Calculated properties

According to HSE06, orthorhombic SnReS₄ (space group #74) has a theoretical band gap of 0.00 eV.
According to LDA, IrCoAl2 (space group P4/mmm) (+0.8% uniaxial strain along [100]) has a theoretical band gap of 0.00 eV.
At the PBE level, rhombohedral In₅GaAlN₇ (space group #160) shows a bulk modulus of 134 GPa.
According to RPBE, NaLiS2 (space group P63/mmc) (+1.5% biaxial strain in the (0001) plane) has a volume of 21.5 Å³/atom.
According to MACE-MPA-0 (machine-learned potential), tetragonal Mn₃Ag₂Al₅ (space group #123) has a formation energy of -0.19 eV/atom.
At the PET-MAD-S 1.6 (machine-learned potential) level, antiperovskite La₃InC shows a formation energy of -0.50 eV/atom.
Experiment gives Ni3Al (Pm-3m) an ordered moment of 0.075 μB (cubic Cu3Au type (L1_2), for Ni, magnetisation). At the PBE level, gamma′-Ni3Al (space group Pm-3m) shows a density of states within about 0.2 eV of the Fermi level of 0.881 states/eV per atom, a mean Fermi velocity of 2.421 10⁵ m/s, a spin polarisation near the Fermi level of -42.74 % and a largest spin moment on one atom of 0.264 μB.
At the SevenNet-l3i5 (machine-learned potential) level, a 2D sheet of GaTe (+3% uniaxial strain in its plane, at right angles to a shortest lattice vector) shows an energy relative to the unstrained cell of 4.169 meV/atom and a uniaxial stress, positive in tension of 1.214 N/m.
At the LDA level, ScCu2InO4 (space group C2/m) (-1% biaxial strain in the (001) plane) shows a longest distance from In to its first shell of neighbours of 2.181 Å and a strain normal to the (001) plane of 1.187 %.
In experiments on unstrained SiO2 (P42/mnm), the volume is 7.76 Å³/atom (diffraction). At the BKS (force field) level, stishovite (SiO₂) (space group #136) (+4.5% uniaxial strain along [110]) shows a volume of 7.8 Å³/atom.
At the PBE level, trigonal Zn₈S₄Se₃Te (space group #156) shows a volume of 22.5 Å³/atom.
According to HSE06@PBE, monoclinic HgAlInTe₂Se₂ (space group #5) has a theoretical smallest direct gap of 1.429 eV.
According to BLYP, NiPbC (space group F-43m) has a density of states within about 0.2 eV of the Fermi level of 0.690 states/eV per atom and a mean Fermi velocity of 5.016 10⁵ m/s.
According to PET-OMAD-S (machine-learned potential), monoclinic Hf₅Nb₃N₈ (space group #10) has a volume of 11.1 Å³/atom.
At the revPBE level, tetragonal Ba₂CoS₂Br₂ (space group #139) (no spin) shows a volume of 28.4 Å³/atom.
According to MACE-MPA-0 (machine-learned potential), tetragonal SrMnPb₂ (space group #139) (remark: not the ground state) has a volume of 30.7 Å³/atom.
When K6Si2O7 (P21/c) is measured, the volume is 17.05 Å³/atom (diffraction). According to CHGNet 0.3.0+D3(BJ) (machine-learned potential), monoclinic K₆Si₂O₇ (space group #14) has a volume of 17.0 Å³/atom.
Experiment gives MgTe (P63mc) a band gap of 3.49 eV (β, wurtzite, direct). According to SCAN, wurtzite MgTe has a theoretical band gap of 3.09 eV.
According to PBEsol, monoclinic MoV₃O₈ (space group #12) (remark: doubtful: two programs disagree under PBEsol) has a largest spin moment on one atom of 0.910 μB.
At the HSE06@PBE level, a 2D sheet of BiSb₃Se₆ shows an electron affinity of 4.62 eV.
At the PBE level, rhombohedral Co₃Pd₂Ni₂ (space group #160) (-0.8% biaxial strain in the (0001) plane) shows a net magnetic moment of 1.03 μB/atom.
According to PET-MAD-S 1.6 (machine-learned potential), tetragonal CaSc₂Sn₂ (space group #99) has a volume of 36.3 Å³/atom.
In the lab, CdSe (F-43m) shows a Young's modulus of 53 GPa (film, on GaSb (211)B substrate, nanoindentation). In the lab, CdSe (P63mc) shows a shear modulus of 15.3 GPa. According to PBEsol, zinc-blende CdSe (space group #216) has a shear modulus (Hill average) of 15.36 GPa, a Young's modulus (Hill average) of 41.96 GPa, an elastic constant C11 of 63.71 GPa, an elastic constant C12 of 46.26 GPa and an elastic constant C44 of 22.43 GPa.
At the PBE level, orthorhombic ZrAu₄ (space group #62) shows a density of states within about 0.4 eV of the Fermi level of 0.335 states/eV per atom.
When GaP (F-43m) is measured, the static permittivity is 10.7. According to PBE, wurtzite GaP (remark: doubtful) has a static dielectric constant of 12.5.
According to PBEsol, tetragonal ordered Sc₀.₈Ga₀.₂N (space group #139) (on the lattice of Sc4InN5) has a mean distance to the nearest neighbour of 2.221 Å and a mean distance from the Ga site to its 6 nearest neighbours of 2.238 Å.
At the GW (G0W0 from LDA) level, trigonal TiSnS₄ (space group #164) (on the lattice of ZrSnS4) shows a theoretical band gap of 1.17 eV.
According to AM05, hexagonal Au₃Sn (space group #187) (at 10 GPa) has a volume of 17.8 Å³/atom.
According to MACE-MPA-0 (machine-learned potential), tetragonal CdHgSeTe (space group #119) (remark: without LO-TO splitting) has a highest zone-center phonon frequency of 148 cm-1.
At the PBE level, rhombohedral Ni₆Al₇In₂ (space group #146) shows a density of states within about 0.4 eV of the Fermi level of 0.300 states/eV per atom.
At the PET-OMat-S (machine-learned potential) level, CoRuAl2 (space group P4/mmm) (remark: without LO-TO splitting) shows a highest zone-center phonon frequency of 365 cm-1.
At the PBEsol level, cubic CSiO₄ (space group #216) shows a formation energy of -1.77 eV/atom.